Computed values

According to TM, zinc-blende manganese(II) telluride has a DOS within ~0.2 eV of EF of 0.351 states/eV per atom, a Fermi velocity averaged over the Fermi surface of 1.678 10⁵ m/s, a spin polarisation near the Fermi level of -66.71 % and a maximum site-projected spin moment of 4.368 μ_B. Experiment gives MnTe (NiAs type, P63/mmc) an ordered moment of 5 μB (for Mn).
According to HSE06+D3, C2INO (space group P-1) (at 2 GPa) has a calculated minimum direct band gap of 2.769 eV.
At the rSCAN level, Al3MoHf2 (space group R-3m) shows a DOS within ~0.2 eV of EF of 0.599 states/eV per atom.
At the PET-OMAD-S (machine-learned potential) level, InAl3P3As (space group Pmm2) shows a Debye characteristic temperature from elastic data of 384.7 K.
According to PET-OMat-S (machine-learned potential), NbOsAs (space group F-43m) has an isotropic shear modulus μ (Hill approximation) of 66.28 GPa, an isotropic Young's modulus in the Voigt–Reuss–Hill (VRH) scheme of 178.0 GPa, an elastic stiffness constant C11 of 258.4 GPa, an elastic stiffness constant C12 of 153.6 GPa, an elastic stiffness constant C44 of 77.59 GPa and a Voigt-Reuss-Hill Poisson ratio ν_VRH of 0.343.
At the Hartree-Fock level, wurtzite beryllium telluride (remark: doubtful: it includes the strain energy of another functional's geometry) shows an E − EZB of 23.23 meV/atom.
According to DFT (PBEsol), PbMg4Te2Se3 (space group Cm) (remark: without LO-TO splitting) has a maximum zone-center phonon frequency (no LO-TO splitting) of 288 cm⁻¹.
According to PET-OMat-S (machine-learned potential), dipotassium selenide (space group Fdd2) (remark: without LO-TO splitting) has a maximum zone-center phonon frequency (no LO-TO splitting) of 149 cm⁻¹.
According to DFT (PBEsol), Ti2HfC3 (space group P-3m1) (pressure: 10 GPa) has a DOS within ~0.4 eV of EF of 0.131 states/eV per atom.
According to DFT (PBEsol), Ni3Mo4 (space group P6/mmm) (remark: without LO-TO splitting) has a maximum zone-center phonon frequency (no LO-TO splitting) of 376 cm⁻¹.
According to WC, Zr2Ti (space group I4/mmm) has a DOS within ~0.2 eV of EF of 1.411 states/eV per atom and a Fermi velocity averaged over the Fermi surface of 2.717 10⁵ m/s.
According to DFT-LDA, ordered MgS0.2Se0.2Te0.6 (space group R3m) (under uniaxial strain of -0.8% in the [0001] direction) has a calculated minimum direct band gap of 1.440 eV.
According to r2SCAN+D3(BJ)-ATM, alpha-cristobalite GeO2 (space group P41212) (+3% biaxial strain in the (110) plane) (remark: without LO-TO splitting) has a maximum zone-center phonon frequency (no LO-TO splitting) of 950 cm⁻¹. As measured, unstrained GeO2 (rutile-type, P42/mnm) has a highest zone-centre phonon of 873 cm⁻¹ (300 K, micro-Raman spectroscopy).
At the DFT (PBEsol) level, CuNb2CS2 (space group P3m1) (-1% (11-20) biaxial strain) shows a volume of 14.1 Å3/atom.
At the HISS level, ordered FrNaTe0.75Se0.25 (space group I4mm) shows a calculated band gap of 2.72 eV.
According to r2SCAN+D3(BJ)-ATM, Li6OTe2 (space group P-3m1) has a formation energy from the elements of -1.41 eV atom⁻¹.